CoAl2Ni (Cm) was studied in SevenNet-l3i5 (machine-learned potential) (remark: without LO-TO splitting), where its highest optical phonon frequency at Γ equals 382 1/cm.
Within MS2, ordered Hf0.5Zr0.5WMo (Imm2) is found to have a DOS within ~0.2 eV of EF of 0.477 states/eV per atom.
Au3Cu4 (Imm2) (+2% biaxial strain in the (001) plane) was studied in PBEsol (remark: doubtful), where its perpendicular strain ε⊥ along the (001) normal equals -2.732 %.
When unstrained SiO2 (P63/mmc) is measured, the volume is 15.23 Å³/atom (diffraction). beta-tridymite SiO2 (+1.6% biaxial strain in the (10-10) plane) was studied in PBE, where its mean atomic volume equals 17.9 Å^3/atom.
When unstrained PbTe (Fm-3m) is measured, the volume is 33.73 Å³/atom (diffraction). Within LDA, rocksalt PbTe (+1% biaxial strain in the (001) plane) is found to have a mean atomic volume of 32.7 Å^3/atom.
Within PBEsol, RuCo3Si4 (R3) (-3% uniaxial strain along [1-100]) is found to have a DOS within ~0.2 eV of EF of 0.604 states/eV per atom, a spin polarisation in the vicinity of the Fermi level of -27.80 %, a largest single-site spin moment (m_max) of 0.246 μ_B, a total energy per atom referenced to zero strain of 9.817 meV atom⁻¹ and a uniaxial stress (tension positive) of -9.486 GPa.
Within BLYP, ZrW3Si4 (Pmm2) (remark: doubtful: it includes the strain energy of another functional's geometry) is found to have an E_form of 0.12 eV per atom.
SbAgF4 (R-3m) was studied in SevenNet-0 (machine-learned potential), where its Hill shear modulus equals 17.69 GPa, its Young's modulus (Voigt–Reuss–Hill average) equals 48.58 GPa, its stiffness matrix element C11 equals 103.1 GPa, its stiffness matrix element C12 equals 63.83 GPa, its stiffness matrix element C13 equals 45.33 GPa and its stiffness matrix element C33 equals 75.52 GPa.
When LaHg (Pm-3m) is measured, the volume is 28.25 Å³/atom (diffraction). B2 LaHg was studied in LDA, where its mean atomic volume equals 27.7 Å^3/atom.
Experimentally, TaC (Fm-3m) has a volume of 11.04 Å³/atom (diffraction). Within optB86b-vdW, rocksalt TaC (Fm-3m) is found to have a mean atomic volume of 11.1 Å^3/atom.
Within revPBE+D3, Al3PAs2 (P3m1) is found to have a computed bandgap of 1.49 eV.
Within PBEsol, CdMnSe2 (Cm) (+1.5% uniaxial strain along [001]) is found to have a mean atomic volume of 25.9 Å^3/atom.
Within LAK, LaYAl2O6 (R32) (remark: without LO-TO splitting) is found to have a highest optical phonon frequency at Γ of 762 1/cm.
stannite Cu2ZnGeSe4 (I-42m) (-1.5% biaxial strain in the (001) plane) was studied in PBE+D3(BJ), where its total energy per atom referenced to zero strain equals 2.399 meV atom⁻¹ and its mean biaxial stress (tension positive) equals -1.163 GPa.
As measured, Ge2Sb2Te5 (P-3m1) has a = 4.225 Å (trigonal) and a density of 6.441 g/cm³ (trigonal, X-ray density). hexagonal Ge2Sb2Te5 (P-3m1) was studied in rev-vdW-DF2, where its unit-cell parameter a equals 4.276 Å, its c-axis length equals 17.12 Å, its crystal density equals 6.287 g cm⁻³ and its ⟨dNN⟩ equals 3.002 Å.
Measurements on TiSe2 (P-3m1) at ambient pressure find a volume of 21.60 Å³/atom (diffraction). Within vdW-DF-C09, 1T-TiSe2 (P-3m1) (at 1 GPa) is found to have a mean atomic volume of 20.5 Å^3/atom.
TiMoSe4 (P-6m2) was studied in GFN1-xTB (tight binding) (remark: doubtful: it relaxed to a cell whose proportions differ from the given one's by over 8%), where its computed bandgap equals 0.00 eV.
Measurements on BaSnO3 (Pm-3m) find a smallest direct gap of 3.5 eV (single crystal, onset of direct absorption, approximate, ellipsometry). cubic BaSnO3 (Pm-3m) was studied in HSEsol, where its computed minimum direct band gap equals 2.425 eV.
Within optB88-vdW, WMo2ReS8 (Pmm2) (+0.75% uniaxial strain along [001]) (remark: doubtful: the average over energy may be far from the value at the Fermi level itself, and can even change the other way) is found to have a DOS within ~0.4 eV of EF of 0.235 states/eV per atom.
Within PET-MAD-S 1.6 (machine-learned potential), InTe2 (P-3m1) (-2% biaxial strain in the (001) plane) is found to have a mean biaxial stress (tension positive) of -1.374 GPa.
Within r2SCAN+D3(BJ), W3MoS6Te2 (Pm) (+0.75% biaxial strain in the (001) plane) is found to have a unit-cell parameter a of 5.649 Å, a lattice parameter b of 3.284 Å, a c-axis length of 13.10 Å, a crystal density of 7.490 g cm⁻³, a ⟨dNN⟩ of 2.455 Å and a minimum first-shell distance around Mo of 2.411 Å.
Within r²SCAN, NbWV2Si4 (Pmm2) (remark: doubtful: it includes the strain energy of another functional's geometry) is found to have an E_form of -0.22 eV per atom.
Measurements on Hf0.5Ti0.5O2 (orthorhombic, Pbcn) find an optical gap of 3.42 eV (film, annealed, indirect allowed transition, XPS Hf:Ti 0.38:0.62, optical absorption). ordered Hf0.5Ti0.5O2 (I41/amd) was studied in r2SCAN0, where its computed bandgap equals 6.42 eV.
Zr3Zn (Pmm2) was studied in PBE (remark: doubtful), where its average Fermi velocity equals 2.180 10⁵ m/s.